DFT results

r2SCAN meta-GGA run on ScPtGa (space group P-6m2, no. 187), neutral gallium vacancy, pure-element reservoirs, 36-atom supercell (remark: doubtful: the cells may differ in a second way, such as a distortion that only some of them made, so their differences needn't come from the stated change) finished: formation energy = 1.86 eV
MS1 run on Co5Sn7 (space group I4mm, no. 107), ruthenium incorporated on the cobalt sublattice (9-fold site), 1 in every 15 substituted finished: DOS within ~0.4 eV of E_F = 0.578 states/eV per atom
HSE06 hybrid DFT run on Sr3Al2SnGe(100) slab (space group Imm2, no. 44), 10.8 Å thick finished: calculated E_gap = 0.00 eV
r2SCAN meta-GGA run on Ga5N2PAs2 (space group R3m), Te substituting for As (site 2 of 2), 1 in 8 finished: a = 3.686 Å, unit cell dimension c = 45.32 Å, doped-site bond distance d_avg, averaged over the 4 nearest neighbours = 2.576 Å, change in cell volume per atom = 1.922 %
r2SCAN-L run on scheelite-type YVO4 (space group I41/a), Sc substituting for V, 1 in 4 finished: calculated max. energy gap near E_F = 1.965 eV, calculated energy of the lowest unoccupied state relative to the highest occupied state = 0.355 eV; vs measured: undoped YVO4 (zircon, I41/amd): band gap = 3.8 eV (single crystal, optical absorption and reflectance)
HSE06 hybrid DFT run on Rb4IrO4(100) slab (space group I4/m, no. 87), 4.1 Å thick (remark: not the ground state) finished: largest local spin magnetic moment μ_spin = 1.402 Bohr magnetons
DFT (PBEsol) run on Mg3Ga (space group R-3m, no. 166) (remark: without LO-TO splitting) finished: top zone-centre optical mode = 301 cm-1
HSE06+D3 run on Na2HfI6 (space group R-3, no. 148) finished: volume per atom = 39.1 Å³/atom
HSE06 hybrid DFT run on SbSeCl, bromine incorporated on the chlorine sublattice in a sheet, 1 in every 12 substituted finished: calculated max. energy gap near E_F = 1.928 eV, calculated energy of the lowest unoccupied state relative to the highest occupied state = 1.928 eV
DFT (PBEsol) run on BiVO4(100) slab (space group C2, no. 5), 9.5 Å thick finished: calculated E_gap = 2.44 eV
DFT (PBEsol) run on CaV2O5 (space group Pmmn, no. 59), cerium incorporated on the vanadium sublattice, 1 in every 8 substituted finished: net spin magnetisation per cell = 1 Bohr magnetons, largest local spin magnetic moment μ_spin = 0.648 Bohr magnetons
r2SCAN meta-GGA run on Ni5InTe (space group P4/mmm, no. 123), iodine incorporated on the tellurium sublattice, 1 in every 4 substituted finished: substitution energy E_sub = 1.52 eV
vdW-DF-C09 run on Sr4Ga3Ge (space group Pmm2, no. 25) finished: DOS within ~0.4 eV of E_F = 0.653 states/eV per atom
HSE06 hybrid DFT run on karrooite (MgTi2O5) (space group Cmcm), Ta substituting for Mg, 1 in 6 finished: calculated max. energy gap near E_F = 3.666 eV, calculated energy of the lowest unoccupied state relative to the highest occupied state = 0.100 eV, largest local spin magnetic moment μ_spin = 0.673 Bohr magnetons; vs measured: undoped MgTi2O5 (Cmcm): band gap = 3.6 eV (298 K)
DFT (PBEsol) run on Ag4Cu (space group P4/nmm), (100) surface, 4.3 Å film (remark: doubtful: the cell's symmetry or starting geometry may have kept it from a lower structure) finished: γ_surf = 1.28 J m-2
rVV10 run on Ta2NbMoSe8 (space group P-6m2, no. 187), bismuth incorporated on the tantalum sublattice, 16.7% Bi doping finished: DOS within ~0.4 eV of E_F = 0.513 states/eV per atom
r2SCAN meta-GGA run on CaFeO3 (space group Pnma), (100) surface, 10.5 Å film finished: γ_surf = 1.01 J m-2
HSE06 hybrid DFT run on Ga2Al2PAs3 (space group Fmm2, no. 42), neutral aluminum vacancy, 40-atom simulation cell finished: calculated max. energy gap near E_F = 1.568 eV, calculated energy of the lowest unoccupied state relative to the highest occupied state = 0.000 eV
r2SCAN+rVV10 run on Sc4Co3Zn (space group P4/mmm, no. 123) finished: DOS within ~0.4 eV of E_F = 0.509 states/eV per atom, DOS spin polarization near E_F = 15.88 %, largest local spin magnetic moment μ_spin = 1.192 Bohr magnetons
HSE06 hybrid DFT run on Cu4CoSn2S7 (space group C2, no. 5) (remark: not the ground state) finished: harmonic mean of the directional hole effective masses = 0.379 m_0, largest local spin magnetic moment μ_spin = 2.554 Bohr magnetons
r2SCAN meta-GGA run on Sr2HgAsSb (space group Cmc21), (110) surface, 8.8 Å film finished: electron affinity = 2.13 eV
rVV10 run on NbSe2 (space group Cm) finished: volume per atom = 22.9 Å³/atom; vs measured: NbSe2 (P-6m2): volume = 21.56 Å³/atom (diffraction)
DFT (PBEsol) run on Pb2Sn2SeTe3 (space group P1, no. 1), chlorine incorporated on the selenium sublattice, 1 in every 4 substituted finished: a = 4.447 Å, b = 7.656 Å, unit cell dimension c = 7.752 Å, doped-site bond distance d_avg, averaged over the 6 nearest neighbours = 3.171 Å, change in cell volume per atom = 0.523 %
r2SCAN meta-GGA run on Pt2Cu3Zn3 (space group Pmmm, no. 47), neutral zinc vacancy (site 1 of 3), pure-element reservoirs, 32-atom supercell finished: formation energy = 1.57 eV
HSE06 hybrid DFT run on BaLaAu2Zn2 (space group P-3m1), Ga substituting for Zn, 12.5% Ga finished: DOS within ~0.4 eV of E_F = 0.608 states/eV per atom
BEEF-vdW run on CaLaZn (space group I4mm) finished: DOS within ~0.2 eV of E_F = 0.925 states/eV per atom, mean Fermi velocity ⟨v_F⟩ = 2.578 10⁵ m/s
HISS run on B11 TiAu (space group P4/nmm), (100) surface, 9.9 Å film finished: DOS within ~0.2 eV of E_F = 0.433 states/eV per atom
r2SCAN meta-GGA run on AgAlSiTe2Se2 (space group C2, no. 5) finished: modulus of rigidity (Hill average) = 18.62 GPa, Hill-averaged Young's modulus = 47.31 GPa, formation energy referenced to the I-4 phases of AgAlSiTe4 and AgAlSiSe4 = 12.71 meV atom⁻¹, Poisson's ratio (Hill) = 0.271, polycrystalline longitudinal sound velocity = 3.483 km s⁻¹, polycrystalline shear wave velocity = 1.954 km s⁻¹
PET-OMat-S (machine-learned potential) run on Fe2Co3Pt3 (space group Pmmm, no. 47), aluminum incorporated on the iron sublattice, 1 in every 8 substituted finished: substitution energy E_sub = -1.34 eV
HSE06 hybrid DFT run on beta-TeO3, tantalum incorporated on the tellurium sublattice, 12.5% Ta doping finished: calculated max. energy gap near E_F = 2.870 eV, calculated energy of the lowest unoccupied state relative to the highest occupied state = 0.000 eV, net spin magnetisation per cell = 1 Bohr magnetons, largest local spin magnetic moment μ_spin = 0.068 Bohr magnetons; vs measured: undoped TeO3 (VF3-type rhombohedral (phase I, beta-TeO3), R-3c): band gap = 3.25 eV (powder)
HSE06 hybrid DFT run on FePd2Au(110) slab (space group P4/mmm, no. 123), 3.9 Å thick (remark: doubtful: the run may have ended in a false, metastable or unconverged electronic or spin state) finished: magnetization M = 1.00 μB per atom
HSE06 hybrid DFT run on CaMg5Cu2(010) slab (space group Immm, no. 71), 12.3 Å thick (remark: doubtful: it includes the strain energy of another functional's geometry) finished: γ_surf = 0.79 J m-2